Calculated properties

Ag2ZnGeS4 (I-42m, no. 121) was studied in BEEF-vdW, where its calculated VBM–CBM gap equals 0.6 eV. In the lab, it shows a band gap of 2.5 eV (tetragonal).
Within RPA@r2SCAN, CaH2Se2 (P-3m1, no. 164) is found to have an enthalpy of formation of -0.9 eV per atom.
ZnSnGePAs (P1, no. 1) was studied in PET-MAD-S 1.6 (machine-learned potential), where its enthalpy of formation equals -0.1 eV per atom.
Within DFT-r2SCAN, Zr2IrNiGe4 (Pm, no. 6) (uniaxial strain ε = +3% along [001]) is found to have a mean density of states in a window of roughly ±0.2 eV centred on E_F of 0.326 states/eV per atom, a total energy per atom referenced to zero strain of 5.978 meV per atom and an axial stress under uniaxial loading (tensile positive) of 3.554 GPa.
Within DFT-HSE06, L12 TiPd3 (Pm-3m) (-1.2% uniaxial strain along [111]) is found to have a mean atomic volume of 15 A^3/atom. In experiments on unstrained TiPd3 (Pm-3m), the volume is 13.94 Å³/atom (diffraction).
Within HISS, CBrN (I4mm, no. 107) (P = 4 GPa) is found to have a calculated VBM–CBM gap of 5.9 eV.
Cd3HgSeS3 (Amm2) was studied in DFT-HSE06, where its cell parameter a equals 4.219 angstrom, its b lattice parameter equals 8.438 angstrom, its lattice parameter c equals 11.92 angstrom, its mass density equals 5.579 g cm⁻³ and its mean nearest-neighbor separation equals 2.571 angstrom.
NaLaNiCuAs2 (P-6m2, no. 187) ((0001) in-plane biaxial strain of +0.8%) was studied in DFT-PBEsol, where its calculated VBM–CBM gap equals 0.0 eV.
Co2Pd3Mn4 (C2/m, no. 12) was studied in PET-OMat-S (machine-learned potential), where its mean atomic volume equals 14 A^3/atom.
Within DFT-r2SCAN, Cd2Ga2Sn3 (P-1) (P-1 order with 50% unlike pairs) is found to have a cell parameter a of 4.145 angstrom, a b lattice parameter of 6.952 angstrom, a lattice parameter c of 7.074 angstrom, a mass density of 7.024 g cm⁻³ and a mean nearest-neighbor separation of 2.921 angstrom.
Al2Ga2SnO8 (C2/m, no. 12) was studied in DFT-r2SCAN (remark: doubtful), where its hole conductivity effective mass (directional harmonic mean) equals 3.396 m_0.
Within r2SCAN+rVV10, alpha-TiCl3 (at the lattice parameters of CrCl3) is found to have a calculated VBM–CBM gap of 0.0 eV.